Simulation summary

- MnP-type tungsten phosphide(100) (space group Pnma, #62), film thickness 14.2 Å: LDA work function 5.18 eV
- delta1-molybdenum mononitride(11-20), film thickness 12.8 Å: LDA work function 4.64 eV; vs measured: MoN (phase not stated): work function = 5.33 eV (capacitor top electrode material)
- HfSn3Te4S4, sheet: HSE06 (remark: doubtful: this k-mesh is coarse for a metal) work function 5.40 eV
- MoReS₄ (space group Cm, #8), 2D slab, layer count 2: vdW-DF-cx work function 4.59 eV
- WC-type niobium nitride(11-20), film thickness 4.4 Å: PBE work function 3.81 eV; vs measured: NbN (phase not stated): work function = 3.92 eV
- Sb₆SSe₄Te₄, Si substitutional on Sb (Si_{Sb}) (site 3 of 4) in a sheet, 16.7% Si-doped: PBEsol (remark: doubtful) work function 4.78 eV
- PtNiSi₂(010) (space group Pmc2₁, #26), film thickness 5.9 Å: LDA work function 4.83 eV
- LaNi2Si2 (space group I4/mmm), (100) surface, 6.1 Å film: PBEsol work function 3.82 eV
- Co2GeSi (space group P21), (001) surface, 4.5 Å film: PBE work function 4.44 eV
- Sn₃SSe₅, neutral Sn vacancy defect (v_{Sn}) (next to 6 Se) in a sheet, 27-atom simulation cell: PBEsol (remark: doubtful) work function 5.88 eV
- Ru₅Si₃(100) (space group Pbam, #55), film thickness 13.0 Å: LDA work function 4.81 eV
- Sb₂SeTe₂, As substitutional on Te (As_{Te}) (6-fold site) in a sheet, 25% As-doped: PBEsol (remark: doubtful) work function 5.36 eV
- η-TiNi₃(0001), film thickness 10.3 Å: r2SCAN work function 5.17 eV
- α-iron(110), film thickness 5.9 Å: PBE work function 4.75 eV; vs measured: work function = 5.12 eV ((110) face)
- Ti₂HfCN₂(10-10) (space group P-3m1, #164), film thickness 10.7 Å: PBEsol work function 4.03 eV
- InGa4 (space group P4/nbm), (100) surface, 8.6 Å film: PBEsol work function 4.08 eV
- orthorhombic copper germanium selenide(010), film thickness 11.9 Å: LDA work function 4.70 eV
- Hf₂N₂Se(10-11) (space group P-3m1, #164), film thickness 11.2 Å: PBEsol work function 3.45 eV
- fluorite-type Al₂Cu(111), film thickness 6.6 Å: PBEsol work function 4.34 eV
- Nb3CN2 (space group P-6m2), (11-20) surface, 7.5 Å film: r2SCAN+D3(BJ) work function 4.11 eV
- ordered In₀.₅Ga₀.₅Sb(010) (space group Cm, #8), film thickness 8.6 Å: PBE+D4 work function 4.36 eV
- MoC, (11-20) film, about 7 Å thick, with Si for the outermost C: LDA work function 4.97 eV
- RuIrGeSi(110) (space group P4mm, #99), film thickness 6.2 Å: AM05 work function 4.86 eV
- TaSi2 (space group I4/mmm), (001) surface, 4.1 Å film: r2SCAN work function 4.39 eV; vs measured: TaSi2 (P6222): work function = 4.71 eV (298 K)